{"compound": "Sn₂InSbTe₅", "space_group": "Cmc2₁, orthorhombic", "system": "nanosheet, 1-layer", "method": "r2SCAN+rVV10", "remark": "doubtful: it includes the strain energy of another functional's geometry", "ΔHf [eV atom⁻¹]": -0.14}
{"compound": "ordered PbS₀.₂₅Se₀.₅Te₀.₂₅", "space_group": "C2/m, monoclinic", "method": "GGA-PBEsol", "ΔHf [eV atom⁻¹]": -0.48}
{"compound": "Sc2GeTe4", "space_group": "P-1", "method": "GGA-PBEsol", "remark": "doubtful: it relaxed to a cell whose proportions differ from the given one's by over 8%", "ΔHf [eV atom⁻¹]": -0.87}
{"compound": "NaBC", "space_group": "P6₃/mmc, hexagonal", "method": "r2SCAN+D3(BJ)-ATM", "ΔHf [eV atom⁻¹]": -0.17}
{"compound": "δ-strontium metasilicate", "method": "mBEEF", "remark": "doubtful: it includes the strain energy of another functional's geometry", "ΔHf [eV atom⁻¹]": -3.31, "experimental value": "SrSiO3 (C2/c): formation enthalpy = -1633.9 kJ/mol (298 K)"}
{"compound": "PdTeO₃", "space_group": "P2₁/m, monoclinic", "system": "nanosheet, 1-layer", "method": "HSE", "remark": "doubtful: it includes the strain energy of another functional's geometry", "ΔHf [eV atom⁻¹]": -0.71}
{"compound": "Rh₂Si", "space_group": "Pnma, orthorhombic", "method": "r2SCAN+rVV10", "remark": "doubtful: it includes the strain energy of another functional's geometry", "ΔHf [eV atom⁻¹]": -0.74}
{"compound": "Ga₂Al₃N₄P", "space_group": "I-4m2, tetragonal", "method": "SevenNet-l3i5 (machine-learned potential)", "remark": "doubtful: it relaxed to a cell whose proportions differ from the given one's by over 8%", "ΔHf [eV atom⁻¹]": -0.89}
{"compound": "TlHgAsS3", "space_group": "Cmce", "method": "HSE", "remark": "doubtful: it includes the strain energy of another functional's geometry", "ΔHf [eV atom⁻¹]": -0.27}
{"compound": "CoNiCu₄", "space_group": "R-3m, rhombohedral", "method": "GGA-PBEsol", "ΔHf [eV atom⁻¹]": 0.62}
{"compound": "Al₃In₃P₂As₃Sb", "space_group": "Pmm2, orthorhombic", "method": "r²SCAN", "ΔHf [eV atom⁻¹]": -0.44}
{"compound": "PdGa₃Sn", "space_group": "P2₁/m, monoclinic", "method": "GGA-PBEsol", "ΔHf [eV atom⁻¹]": -0.27}
{"compound": "Co₃Pd₂Ni₃", "space_group": "R3m, rhombohedral", "method": "OFR2", "remark": "doubtful: it includes the strain energy of another functional's geometry", "ΔHf [eV atom⁻¹]": 0.09}
{"compound": "MnZn₁₁Ga", "space_group": "Cm, monoclinic", "method": "MACE-MPA-0 (machine-learned potential)", "ΔHf [eV atom⁻¹]": 0.02}
{"compound": "FeCu3Sb4Te4", "space_group": "Pm", "method": "GGA-PBEsol", "remark": "not the ground state", "ΔHf [eV atom⁻¹]": 0.08}
{"compound": "LaAuZn₂Si", "space_group": "Imm2, orthorhombic", "method": "DFT-LDA", "remark": "doubtful: it includes the strain energy of another functional's geometry", "ΔHf [eV atom⁻¹]": -0.57}
{"compound": "ZnCd4S2Te3", "space_group": "Cm", "method": "r²SCAN", "ΔHf [eV atom⁻¹]": -0.62}
{"compound": "ordered Ba₀.₅Ca₀.₅Mg₂Bi₂", "space_group": "Cmmm, orthorhombic", "method": "PET-OMAD-S (machine-learned potential)", "ΔHf [eV atom⁻¹]": -0.55}
{"compound": "PtCu₄Ga", "space_group": "P-3m1, trigonal", "method": "GGA-PBEsol", "ΔHf [eV atom⁻¹]": -0.16}
{"compound": "HfTa₄Ir₅", "space_group": "P4/mmm, tetragonal", "method": "PET-OMat-S (machine-learned potential)", "ΔHf [eV atom⁻¹]": -0.63}
{"compound": "NaLi2LaP2", "space_group": "P-3m1", "method": "r2SCAN+SOC", "remark": "doubtful: it includes the strain energy of another functional's geometry", "ΔHf [eV atom⁻¹]": -1.09}
{"compound": "PdGa", "space_group": "P2₁3, cubic", "method": "r2SCAN+D3(BJ)-ATM", "remark": "doubtful: it includes the strain energy of another functional's geometry", "ΔHf [eV atom⁻¹]": -0.67, "experimental value": "formation enthalpy = -143.2 kJ/mol, or -0.7421 eV/atom (powder, direct synthesis calorimetry)"}
{"compound": "MgSc3Zn", "space_group": "Cmcm", "method": "HSE", "remark": "doubtful: it includes the strain energy of another functional's geometry", "ΔHf [eV atom⁻¹]": -0.14}
{"compound": "MnFe2C", "space_group": "P21/c", "method": "MACE-MPA-0 (machine-learned potential)", "ΔHf [eV atom⁻¹]": -0.04}
{"compound": "ordered PtS₁.₅Se₀.₅", "space_group": "Cm, monoclinic", "system": "nanosheet, 1-layer", "method": "WC", "remark": "doubtful: it includes the strain energy of another functional's geometry", "ΔHf [eV atom⁻¹]": -0.39}
{"compound": "ordered Al₀.₂₅Ga₀.₇₅Te₀.₁₂₅S₀.₆₂₅Se₀.₂₅", "space_group": "Cm, monoclinic", "method": "r2SCAN+D3(BJ)", "remark": "doubtful: it includes the strain energy of another functional's geometry", "ΔHf [eV atom⁻¹]": -0.74}
{"compound": "MgHg₂Se₃", "space_group": "Imm2, orthorhombic", "method": "r2SCAN+SOC", "remark": "doubtful: it includes the strain energy of another functional's geometry", "ΔHf [eV atom⁻¹]": -0.66}
{"compound": "YZrN₂", "space_group": "R-3m, rhombohedral", "method": "r²SCAN", "ΔHf [eV atom⁻¹]": -1.99}
{"compound": "ordered Zn₁.₅Cd₀.₅As₂O₇", "space_group": "P1, triclinic", "method": "GGA-PBEsol", "ΔHf [eV atom⁻¹]": -1.34}
{"compound": "Fe2PdCo6", "space_group": "C2/m", "method": "GGA-PBEsol", "ΔHf [eV atom⁻¹]": 0.05}
{"compound": "ordered Ba₂InTe₁.₅Se₂.₅", "space_group": "P1, triclinic", "method": "PET-OMAD-S (machine-learned potential)", "ΔHf [eV atom⁻¹]": -1.25}
{"compound": "Ti3AuAl2", "space_group": "Cmmm", "method": "r2SCAN+D3(BJ)+SOC", "remark": "doubtful: it includes the strain energy of another functional's geometry", "ΔHf [eV atom⁻¹]": -0.50}